Calculated properties

In4As3P (P-43m) was studied in DFT-r2SCAN, where its shear modulus (Hill average) equals 30.17 GPa, its Young's modulus (Hill average) equals 77.58 GPa, its elastic constant C11 equals 86.83 GPa, its elastic constant C12 equals 47.22 GPa and its elastic constant C44 equals 39.99 GPa.
BaCaCu₂O₄ (Amm2) was studied in DFT-PBE, where its lattice constant a equals 4.021 Å, its lattice constant b equals 3.738 Å, its lattice constant c equals 16.28 Å, its density equals 5.001 g/cm³, its mean distance to the nearest neighbour equals 2.059 Å and its shortest distance from Ca to its first shell of neighbours equals 2.461 Å.
Within PET-MAD-S 1.6 (machine-learned potential), HfZrSe₄ (Cmmm) is found to have an energy relative to the R-3m structure of -210.3 meV/atom.
Within DFT (LDA), an atomically thin sheet of SnSe (strained +2.25% along both in-plane axes) is found to have a lowest optical phonon at the zone centre (negative if imaginary) of 47.99 cm⁻¹.
Within DFT-PBEsol, bcc Ta is found to have a lattice constant a of 3.283 Å, a density of 16.98 g/cm³ and a mean distance to the nearest neighbour of 2.843 Å. As measured, Ta (Im-3m) has a = 3.3 Å (bcc, bulk) and a density of 16.6 g/cm³ (cubic).
Within HSE06@PBE, CsNaH2O2 (Pm) is found to have a calculated smallest direct gap of 4.318 eV.
Within PET-OMAD-S (machine-learned potential), InGaO₃ II is found to have a volume of 12 Å³/atom. Experiment gives InGaO3 (P63/mmc) a volume of 11.42 Å³/atom (diffraction).
Within DFT-PBEsol, κ-Fe₃AlC (Pm3̄m) ((110)-plane biaxial strain: -2.25%, cell clamped out of plane) is found to have a density of states within about 0.2 eV of the Fermi level of 1.091 states/eV per atom, a spin polarisation near the Fermi level of -46.20 %, a largest spin moment on one atom of 0.487 μB and a mean in-plane stress, positive in tension of -11.65 GPa.
CoPt₂Ni (Pmm2) was studied in MACE-MPA-0 (machine-learned potential), where its bulk modulus equals 231 GPa.
TaWCo₆ (P6̄m2) (biaxially strained by +2% in the (101̄0) plane) was studied in DFT-PBE, where its density of states within about 0.2 eV of the Fermi level equals 0.786 states/eV per atom, its spin polarisation near the Fermi level equals -5.42 %, its largest spin moment on one atom equals 0.529 μB and its mean in-plane stress, positive in tension equals 8.720 GPa.
K₂TaNbO₆ (R3m) was studied in HSE06@PBE, where its calculated smallest direct gap equals 3.853 eV.
Within WC, Au₇Cu₃ (C2) (biaxially strained by -3% in the (100) plane) (remark: doubtful: the k-mesh, or the interpolation on it, may be too coarse) is found to have a density of states within about 0.2 eV of the Fermi level of 0.290 states/eV per atom.
Mg₃S₂Se (P3̄m1) ((112̄0)-plane biaxial strain: +2%, cell clamped out of plane) was studied in HSE06@PBE, where its calculated smallest direct gap equals 3.721 eV.
Within AM05, Co₅Pt₃Ni₂ (P4/mmm) (remark: doubtful: it includes the strain energy of another functional's geometry) is found to have an energy of formation of 0.0 eV/atom.
Hf2VN3 (I4/mmm) was studied in DFT-PBE, where its volume equals 11 Å³/atom.
W3Ru (P2/m) (+1.2% shear strain between [010] and [100]) was studied in DFT-r2SCAN, where its calculated band gap equals 0.0 eV.
Cu₃HgC (Pm3̄m) (biaxially strained by -2.4% in the (001) plane) was studied in DFT-PBE, where its lowest optical phonon at the zone centre (negative if imaginary) equals 81.41 cm⁻¹.
Within PBE+D3(BJ), Zn4S3O (Cm) (-1.2% biaxial strain in the (010) plane) is found to have a hole mass (harmonic mean over directions) of 0.392 m_e, an energy relative to the unstrained cell of 2.199 meV/atom and a mean in-plane stress, positive in tension of -1.607 GPa.
Pt2GaSb (Pmn21) (+1.2% biaxial strain in the (001) plane) was studied in PET-OMAD-S (machine-learned potential), where its energy relative to the unstrained cell equals 2.657 meV/atom and its mean in-plane stress, positive in tension equals 1.981 GPa.
Within DFT-PBEsol, Sc₃SnC (Pm3̄m) is found to have a density of states within about 0.2 eV of the Fermi level of 0.486 states/eV per atom, a shear modulus (Hill average) of 87.56 GPa, a Young's modulus (Hill average) of 207.3 GPa, an elastic constant C11 of 242.3 GPa, an elastic constant C12 of 42.75 GPa and an elastic constant C44 of 80.25 GPa.
Within rev-vdW-DF2, 2H-MoTe₂ (P6₃/mmc) (ε_[112̄0] = +2%, uniaxial) is found to have an energy relative to the unstrained cell of 3.311 meV/atom and a uniaxial stress, positive in tension of 2.097 GPa.
Within DFT-PBEsol, fluorite-type CoSi₂ is found to have a volume of 13 Å³/atom. Experimentally, it has a volume of 12.87 Å³/atom (diffraction).
Zr₂TiSSe₅ (Cm) was studied in PBE+D3(BJ), where its density of states within about 0.2 eV of the Fermi level equals 0.144 states/eV per atom.
Within WC, HfZrCrN₃ (P3m1) is found to have a density of states within about 0.4 eV of the Fermi level of 0.304 states/eV per atom and a largest spin moment on one atom of 1.880 μB.
Within rev-vdW-DF2, PbSnBr₄ (R3̄m) (remark: without LO-TO splitting) is found to have a top optical phonon of 157 cm-1.
ZrTa (R3̄m) was studied in EAM (force field), where its shear modulus (Hill average) equals 24.94 GPa, its Young's modulus (Hill average) equals 69.60 GPa, its elastic constant C11 equals 169.8 GPa, its elastic constant C12 equals 90.62 GPa, its elastic constant C13 equals 73.53 GPa and its elastic constant C33 equals 182.4 GPa.
Ti₂SiGe (Pmmm) (biaxially strained by -0.5% in the (001) plane) was studied in TPSS, where its density of states within about 0.2 eV of the Fermi level equals 0.578 states/eV per atom.
rock-salt SrTe (Fm-3m) (-1.2% biaxial strain in the (111) plane) was studied in DFT-r2SCAN, where its calculated band gap equals 2.0 eV. As measured, unstrained SrTe (Fm-3m) has a smallest direct gap of 3.6 eV (optical spectroscopy).
defect chalcopyrite CdGa2Se4 (I-4) was studied in revTPSS, where its mean electron mass equals 0.15 m_e. Experimentally, it has an electron mass of 0.14 m_e (single crystal, 13 K, analysis of measured exciton spectra).
Within DFT (LDA), an atomically thin sheet of In₄Te₂SeS (remark: doubtful) is found to have an ionization energy of 5.4 eV.
NbWO₄ (Cmmm) was studied in rSCAN (remark: doubtful: the average over energy may be far from the value at the Fermi level itself, and can even change the other way), where its density of states within about 0.2 eV of the Fermi level equals 0.482 states/eV per atom.
Within DFT-PBEsol, CoNi2Si6 (P-3m1) is found to have an energy of formation of -0.5 eV/atom.